Task: estimate the PBEsol result for Cd substituting for Na in NaH3PNO3 (P63) (1 in 6).
Answer: M_tot per cell 1 μB and maximum site-projected spin moment 0.331 μB

Task: estimate the vdW-DF-cx result for the (110) surface of La2Ti2O7 (C2/m) (11.6 Å film).
Answer: ionization potential (IP) 5.83 eV

Q: What does r2SCAN give for W_Hf in ZrHfCTe (P-3m1, trigonal) (sublattice concentration 1/8)?
A: The length of lattice vector a is 3.536 Å, the unit-cell edge length c is 13.12 Å, the average distance from the dopant site to its 3 nearest neighbors is 2.255 Å and the volume change per atom is -0.739 %.

Task: estimate the HSE06 result for Ti2Pt2NiCuZn2 (P-4m2).
Answer: N(E) within ~0.4 eV of EF 0.528 states/eV per atom

Q: What does vdW-DF-cx give for a neutral Rb vacancy in Rb2CuF5 (P4/mmm) (32-atom cell)?
A: The computed E_gap (HOMO-LUMO) is 0.000 eV.

Task: estimate the r²SCAN+rVV10 result for the (010) CoPTe surface (P21/c, monoclinic) (14.4 Å slab) (remark: doubtful: the gap is so narrow that the bands may be crossed or inverted).
Answer: computed minimum direct band gap 0.043 eV

Task: estimate the LDA result for the (110) AuCa2Sr surface (P4mm, tetragonal) (10.6 Å slab).
Answer: N(E) within ~0.2 eV of EF 0.816 states/eV per atom

Q: What does PBEsol give for the (001) Ag6Pd2Mg surface (C2/m, monoclinic) (12.0 Å slab)?
A: The surface energy γ is 1.28 J m-2.

Q: What does r2SCAN give for Cu3CdCa4O8 (I4/mmm, tetragonal)?
A: The N(E) within ~0.4 eV of EF is 0.142 states/eV per atom and the energy of mixing ΔE_mix (reference states: CaCuO2 and CaCdO2, both in space group P4/mmm) is 0.411 meV atom⁻¹.

Q: What does r²SCAN+SOC give for the (10-10) PtSc6Se2 surface (P-62m, hexagonal) (19.4 Å slab)?
A: The workfunction is 3.31 eV.

Task: estimate the HSE06 result for Zn4Mg2S5Se (P1, triclinic).
Answer: computed electronic band gap 3.54 eV

Q: What does r2SCAN give for GaAl3Sb2As2 (Amm2, orthorhombic)?
A: The orientationally averaged effective hole mass (harmonic average) is 0.243 m_e and the energy of mixing ΔE_mix (reference states: Al2SbAs and Ga2SbAs, both in space group Cmmm) is 5.145 meV atom⁻¹.

Task: estimate the r2SCAN result for Sn_Ge (next to 3 Ir) in PdIrMg4Ge2 (P-6m2, hexagonal) (25% Sn-doped).
Answer: N(E) within ~0.4 eV of EF 0.189 states/eV per atom

Task: estimate the r2SCAN result for Co4Zn4Pt (Cm, monoclinic) (remark: doubtful: it includes the strain energy of another functional's geometry).
Answer: energy of mixing ΔE_mix (reference states: PtZn8 and PtCo8, both in space group I4/mmm) 55.66 meV atom⁻¹

Task: estimate the PBEsol result for PbSe2 (I4/mcm, tetragonal).
Answer: length of lattice vector a 6.375 Å and unit-cell edge length c 7.738 Å
In experiments on it, a = 6.427, c = 7.703 Å (powder X-ray diffraction).

Task: estimate the HSE06 result for MnZrSrBaO6 (F-43m, cubic) (remark: not the ground state).
Answer: transverse sound velocity vt of the polycrystalline aggregate 4.285 km/s and θD from elastic constants 607.0 K

Task: estimate the PBEsol result for the (11-20) surface of Ge5SSe3Te (R3m) (7.9 Å film).
Answer: computed minimum direct band gap 0.782 eV

Task: estimate the HSE06 result for the (101) RhRu4Ti5 surface (P4/mmm, tetragonal) (12.0 Å slab).
Answer: N(E) within ~0.2 eV of EF 0.433 states/eV per atom

Task: estimate the HSE06+D3(BJ) result for TaMo4S10 (Cm).
Answer: N(E) within ~0.4 eV of EF 0.159 states/eV per atom

Task: estimate the PBEsol result for Be substituting for O (site 1 of 2) in SrNi4O8 (R-3m) (1 in 16).
Answer: average distance from the dopant site to its 3 nearest neighbors 1.542 Å and volume change per atom 1.383 %

Task: estimate the HSE06 result for the (10-10) surface of SrPtIn (P-62m) (13.1 Å film).
Answer: computed electronic band gap 0.00 eV

Q: What does PBEsol give for V_F⁰ (site 2 of 4) in GaF3 (Cmcm, orthorhombic) (Ga-rich environment, 24 atoms per supercell)?
A: The ΔEf is 1.89 eV.

Q: What does LDA give for Ta2Ru (P4/mmm) (remark: doubtful: it includes the strain energy of another functional's geometry)?
A: The heat of formation is -0.22 eV per atom.

Task: estimate the PBEsol result for VZrO4F (C2/m, monoclinic).
Answer: heat of formation -3.02 eV per atom